With DFT (PBEsol), we obtain for MnP-type PtSi (+2% (100) biaxial strain) a unit cell dimension a of 5.476 Å, a lattice constant b of 3.682 Å, a lattice constant c of 6.041 Å, a volumetric mass density of 12.17 g/cc, an average nearest-neighbor distance of 2.419 Å and a shortest center-to-vertex distance in the Pt coordination polyhedron of 2.419 Å. As measured, PtSi (Pnma) has a = 5.61, b = 3.6, c = 5.95 Å (powder, X-ray diffraction, on the paper's own axes). As measured, unstrained PtSi (Pnma) has a density of 12.4 g/cm³ (300 K).
With PBE+D3(BJ), we obtain for ordered W0.25Mo0.75S2 [Imm2] (-1.2% (010) biaxial strain) a unit cell dimension a of 3.113 Å, a lattice constant b of 24.26 Å, a lattice constant c of 5.391 Å, a volumetric mass density of 5.939 g/cc, an average nearest-neighbor distance of 2.393 Å and a shortest center-to-vertex distance in the S coordination polyhedron of 2.391 Å.
With PBE+U, we obtain for Eu3Co5Ni3Zn4 [P63mc] a unit cell dimension a of 8.738 Å and a lattice constant c of 7.446 Å.
Calculations on Fe5Co4Pd [P4/mmm] (-2% biaxial strain in the (001) plane) with DFT (PBE) yield a unit cell dimension a of 2.741 Å, a lattice constant c of 15.71 Å, a volumetric mass density of 8.737 g/cc, an average nearest-neighbor distance of 2.469 Å, a shortest center-to-vertex distance in the Pd coordination polyhedron of 2.691 Å and a maximum distance from Pd to its first-shell neighbors of 2.741 Å.
With DFT (PBEsol), we obtain for cubic BaSnO3 [Pm-3m] (-1% (111) biaxial strain) a unit cell dimension a of 4.105 Å, a volumetric mass density of 7.302 g/cc, an average nearest-neighbor distance of 2.219 Å, a shortest center-to-vertex distance in the Sn coordination polyhedron of 2.052 Å, a maximum distance from Sn to its first-shell neighbors of 2.052 Å and a strain component in the direction normal to (111) of 0.638 %. Experimentally, unstrained BaSnO3 (cubic, Pm-3m) has a = 4.117 Å and a density of 7.24 g/cm³ (298 K).
With DFT (PBE), we obtain for a nanosheet of ordered Hf0.5Ti0.5Se2 a unit cell dimension a of 3.662 Å, a lattice constant b of 6.343 Å, an average nearest-neighbor distance of 2.605 Å, an out-of-plane distance between the outermost atoms of 3.172 Å, a shortest center-to-vertex distance in the Hf coordination polyhedron of 2.665 Å and a maximum distance from Hf to its first-shell neighbors of 2.668 Å.
Calculations on Co3Au3Sn2 [R-3m] with DFT (PBEsol) yield a unit cell dimension a of 4.086 Å, a volumetric mass density of 12.74 g/cc and an average nearest-neighbor distance of 2.568 Å.
Calculations on CuZn2ScSe4 [I-42m] (-1% (001) biaxial strain) with DFT (PBE) yield a unit cell dimension a of 5.664 Å, a lattice constant c of 11.94 Å, a volumetric mass density of 4.812 g/cc, an average nearest-neighbor distance of 2.473 Å, a shortest center-to-vertex distance in the Zn coordination polyhedron of 2.482 Å and a maximum distance from Zn to its first-shell neighbors of 2.482 Å.
Calculations on CoB [Pnma] (+0.8% (001) biaxial strain) with DFT (LDA) yield a unit cell dimension a of 5.078 Å, a lattice constant b of 3.056 Å, a lattice constant c of 3.830 Å, a volumetric mass density of 7.793 g/cc, an average nearest-neighbor distance of 1.943 Å and a shortest center-to-vertex distance in the B coordination polyhedron of 1.839 Å. In the lab, CoB (Pnma) shows a = 5.25, b = 3.042, c = 3.956 Å (powder X-ray diffraction, on the paper's own axes). In the lab, unstrained CoB (Pnma) shows a density of 7.25 g/cm³ (291 K).
With DFT (LDA), we obtain for Pd2AuIn [Fm-3m] a unit cell dimension a of 6.341 Å, a volumetric mass density of 13.67 g/cc and an average nearest-neighbor distance of 2.746 Å.
With DFT (r2SCAN), we obtain for ordered ScIn0.5Ga0.5Se3 [R3] (+2% (0001) biaxial strain) a unit cell dimension a of 6.903 Å, a lattice constant c of 17.95 Å, a volumetric mass density of 5.030 g/cc, an average nearest-neighbor distance of 2.638 Å, a shortest center-to-vertex distance in the In coordination polyhedron of 2.685 Å and a maximum distance from In to its first-shell neighbors of 2.940 Å.
Calculations on ordered GaAs0.5P0.5 [Cm] (+1% strain applied along the [001] axis) with DFT (PBEsol) yield a unit cell dimension a of 6.758 Å, a lattice constant b of 11.71 Å, a lattice constant c of 6.505 Å, a volumetric mass density of 4.750 g/cc, an average nearest-neighbor distance of 2.379 Å and a shortest center-to-vertex distance in the P coordination polyhedron of 2.347 Å.